First-principles data

GaAl2N3 (space group P3m1, no. 156), (0001) plane strained biaxially by +1%, remaining dimensions unchanged by PBE → m_e* 0.26 m_e
InAlAsSb (space group Pmm2), on the lattice of InAlPSb by PBEsol → G_Hill 27.07 GPa, isotropic Young's modulus in the Voigt–Reuss–Hill (VRH) scheme 71.94 GPa
WSSe (space group P-3m1), +1.5% shear strain between [1-100] and [11-20] by GW (G₀W₀@PBE) → calculated minimum vertical band gap 2.173 eV [experiment: WSSe (alloy, P63/mmc): optical gap = 1.77 eV (1 layer, micro-photoluminescence peak)]
IrPt3 (space group P4/mmm, no. 123), +2.4% shear deformation between [100] and [001] by PBE → DOS within ~0.2 eV of E_F 1.702 states/eV per atom, energy relative to the unstrained structure 2.842 meV atom⁻¹, shear stress 2.474 GPa